Formula; Space group; Functional; Result; measured
rhombohedral Bi; R3̄m; RPBE; volume 39 Å³ per atom; volume = 35.38 Å³/atom (diffraction)
β-tungsten oxide (W₁₀O₂₉); -; PET-OMATPES (a learned potential that was trained on r2SCAN), at its own relaxed structure and not DFT's; volume 14 Å³ per atom; volume = 13.67 Å³/atom (diffraction)
Ba3InS4Cl; I4/mcm; PBE0; energy of formation -2.0 eV per atom; -
K₃SmGa₃B₁₂S₁₂I; P6₃22; r2SCANh; energy of formation -1.0 eV per atom; -
La2MgTiO6; P21/c; r2SCAN+D4; static permittivity 31; static permittivity = 29 (ceramic, microwave frequency)
pyrite-type ZnS₂; -; MS2; calculated band gap 1.9 eV; band gap = 2.7 eV
Ca₄GdO(BO₃)₃; Cm; revPBE; "lattice constant a 8.213 Å; lattice constant b 16.312 Å; lattice constant c 3.614 Å; cell angle β 101.37 degrees"; a = 8.105, b = 16.032, c = 3.56 Å (295 K, powder XRD, on the paper's own axes)
chalcopyrite ZnGeP₂; I4̄2d; r2SCAN+rVV10; bulk modulus 87 GPa; bulk modulus = 79 GPa (energy-dispersive x-ray diffraction in a diamond anvil cell)
Zn₂P₂S₆; C2/m; revPBE+D3; energy of formation -0.5 eV per atom; -
half-Heusler LaPdBi; -; revPBE; lattice constant a 7.003 Å; a = 6.82 Å
B2 YRh; Pm3̄m; HSE06; energy of formation -1.0 eV per atom; formation enthalpy = -152 kJ/mol
C14 TaMn₂; -; PBE0; "spin moment of Ta 0.19 μB; spin moment of Mn 3.89 μB"; -